At the HSE06+BSE level, GeF4 (C2/c, No. 15) shows a binding energy of the lowest zero-momentum exciton of 3.876 eV, a first bright exciton energy E_X of 5.155 eV and a refractive index n at 589 nm with electron-hole interaction of 1.413.
At the PET-MAD-S 1.6 (machine-learned potential) level, Ga3Al4P6Sb (R3m, No. 160) shows a G_Hill of 43.51 GPa, a Hill-averaged Young's modulus of 109.3 GPa, an elastic stiffness c11 of 138.3 GPa, an elastic stiffness c12 of 45.41 GPa, an elastic stiffness c13 of 37.99 GPa and an elastic stiffness c33 of 154.2 GPa.
At the HSE06 level, Sn2HfBr8 (C2/m, No. 12) shows a theoretical band-gap energy of 3.17 eV.
At the SevenNet-0 (machine-learned potential) level, CrRu2Rh6 (C2/m, No. 12) (-1.2% biaxial strain in the (001) plane) shows a ΔE vs. the undeformed cell of 4.556 meV per atom and an average of the two in-plane principal stresses (tension taken as positive) of -4.456 GPa.
According to LDA, Y2S2Te (P-3m1, No. 164) has a volume of 24.8 A^3/atom.
According to HSE06, Ti8Si2C3N (Cm, No. 8) (+3% shear strain between [001] and [010]) has a theoretical band-gap energy of 0.00 eV.
At the LDA level, TiTaCo4Ir2 (Pmm2, No. 25) shows a magnetization M of 0.00 μB per atom.
According to HSE06, AuZn5 (F-43m, No. 216) (remark: doubtful: it includes the strain energy of another functional's geometry) has a formation energy from the elements of 0.00 eV atom⁻¹.
At the HSE03 level, ZnTlGaSe2Te2 (C2, No. 5) shows a theoretical E_g (direct) of 0.885 eV and a hole conductivity effective mass (directional harmonic mean) of 0.210 m0.
According to r2SCAN0, Rb3ReO4 (Imm2, No. 44) (+2.4% uniaxial strain along [001]) has a theoretical E_g (direct) of 4.186 eV and a median photon energy of the optical transitions of 10.02 eV.
According to HSE06+D3(BJ), a two-dimensional (2D) nanosheet of SnGeBi4Se8 (remark: doubtful) has an ionization potential of 6.00 eV.
When unstrained Cu2ZnSnS4 (I-4) is measured, the volume is 20.02 Å³/atom (293 K, diffraction). According to r²SCAN, Cu2ZnSnS4 (Ama2) (+1.6% uniaxial strain along [100]) has a volume of 20.1 A^3/atom.
At the rVV10 level, C16H14IN3S2 (P1, No. 1) (remark: doubtful: the cell isn't fully relaxed) shows a conduction-band effective mass of 4.08 m0.
According to r2SCAN+D3(BJ), GaAlAs2 (P63mc) has a ρ_calc of 4.702 g/cm3, a ⟨d_NN⟩ of 2.429 Å, a cell parameter a of 3.926 Å, a cell parameter along the c axis of 13.05 Å and a first-shell ⟨d⟩ at the As site of 2.437 Å.
At the MACE-MPA-0+D3(BJ) (machine-learned potential) level, LiTaS3 (Pnma) shows a formation energy from the elements of -1.05 eV atom⁻¹.
According to HSE06+D3(BJ), C2H2N6O4 (P21/c) (at 3 GPa) has a theoretical band-gap energy of 4.76 eV.
According to PBEsol, Ni2MnSb (Pm-3m, No. 221) (-3.6% biaxial strain in the (001) plane, other dimensions held) has a ⟨d_NN⟩ of 2.471 Å, a shortest bond length from Ni to its first coordination sphere of 2.382 Å and a maximum first-shell Ni–neighbour separation r_max of 2.807 Å.
According to HSE06, InAlPAs (P3m1, No. 156) has a theoretical E_g (direct) of 1.599 eV.
When Ba3SrTa2O9 (P63/m) is measured, the volume is 16.35 Å³/atom (diffraction). At the r²SCAN level, 6H-Ba3SrTa2O9 shows a volume of 16.6 A^3/atom.
According to r2SCAN+rVV10, Hf2S (P63/mmc) (-2.4% uniaxial strain along [1-100]) (remark: doubtful) has an average DOS within approximately ±0.2 eV of the Fermi level of 0.449 states/eV per atom.
At the LC-ωPBE level, Cs2SCl2Br4 (I4/mmm, No. 139) shows a theoretical band-gap energy of 6.68 eV.
According to r²SCAN, CrTi2NbN4 (I-4m2, No. 119) has a volume of 9.8 A^3/atom.
At the PBEsol level, GdYP2 (R-3m, No. 166) (-1.2% biaxial strain in the (0001) plane) shows a cell parameter a of 3.932 Å, a cell parameter along the c axis of 19.69 Å, a ρ_calc of 5.822 g/cm3, a ⟨d_NN⟩ of 2.798 Å, a shortest bond length from P to its first coordination sphere of 2.796 Å and a maximum first-shell P–neighbour separation r_max of 2.806 Å.
At the HSE06 level, Na2NbVS4 (P-6m2, No. 187) (remark: doubtful: it includes the strain energy of another functional's geometry) shows a formation energy from the elements of -1.26 eV atom⁻¹.
At the PBEsol level, FeCSi (C2/m, No. 12) (spins alternating (010) planes) shows a volume of 9.4 A^3/atom.
Experiment gives Ti2Rh (phase not stated) at ambient pressure a band gap of 0 eV (a metal, no gap). According to r²SCAN, Ti2Rh (I4/mmm, No. 139) (at 10 GPa) has a theoretical band-gap energy of 0.00 eV.
At the r²SCAN level, Ta3Cr3Ge2 (R32, No. 155) shows a formation energy from the elements of -0.03 eV atom⁻¹.
According to GAM, SrMnSn (P4/nmm, No. 129) (at 1 GPa) has a magnetization M of 0.00 μB per atom.
According to LAK, BaMgAg2V2O8 (P-3, No. 147) has a hole conductivity effective mass (directional harmonic mean) of 2.210 m0.
At the PBEsol level, ZnHg3TeSe3 (Cm, No. 8) shows a formation energy from the elements of -0.26 eV atom⁻¹.
According to PBEsol, HfZr3Pb2As2 (P3m1, No. 156) (on the lattice of HfZr3Sb2As2) has a bulk modulus K of 122 GPa.
At the PBEsol level, Mg2Ta2O7 (C2/m, No. 12) shows a static k value of 14.3.